Computed values

According to the Bethe-Salpeter equation (on r²SCAN's bands), BiBr2Cl (C2/m) has a BSE-calculated electron–hole binding energy of the lowest-lying spin-singlet exciton of 0.818 eV, an energy of the first bright exciton relative to the lowest singlet exciton of 326 meV, a total oscillator strength of the lowest bright exciton of 0.16 per nm³, a f_osc (first bright exciton, optimal polarization) of 0.5 per nm³ and an E(S1) − E(T1) of 193.9 meV.

According to r2SCAN, Cu2Sr3O6 (I4/mmm) has a maximum local magnetic moment of 0.68 μ_B, a μ_0M_s of 0.00 T, a Fermi-level spin polarization magnitude of 0.0 % and an energy of the lowest non-ferromagnetic order relative to the ferromagnetic state of -39 meV per magnetic atom.

In experiments on SiS2 (orthorhombic, Ibam), the density is 2.02 g/cm³. At the vdW-DF-cx level, silicon disulfide (P21/c) shows a theoretical density of 2.26 g/cm³ and a formation energy with respect to competing phases of -416 meV/atom.

According to r²SCAN, of the electrons alone, at long wavelengths, BeB2Te4 (I-4) has a birefringence Δn of 0.054 and a refractive index n of 3.089.

At the r2SCAN level, strontium arsenate (R-3m) shows an optical dielectric constant of 3.15, a min ω_opt(Γ) of -25 1/cm and a highest zone-centre phonon wavenumber with the longitudinal-optical (LO) correction of 934 1/cm.

At the r2SCAN level, BiSeI (Pnma) shows an optical dielectric constant of 9.26.

Experiment gives IrZrSb (F-43m) a smallest direct gap of 1.9 eV (powder, diffuse reflectance). According to HSE06, half-Heusler IrZrSb has a theoretical min. direct gap of 2.45 eV.

According to r²SCAN+rVV10, Rh2Ge3Te3 (R-3) has a ΔHf of -0.43 eV/atom.

According to r²SCAN+rVV10, SbOBr (P21) has a theoretical density of 5.59 g/cm³ and a cohesive energy of 3.50 eV/atom.

According to r2SCAN, Li2Al5H (R-3m) has a ρ(300 K) of 8.1 μΩ-cm.

According to r²SCAN+rVV10, Ca5Tl4Cs6Cl20 (P1) has a volume of 33.6 A^3/atom.

According to HSE06, BiBaK (P-62m) has a theoretical min. direct gap of 0.53 eV.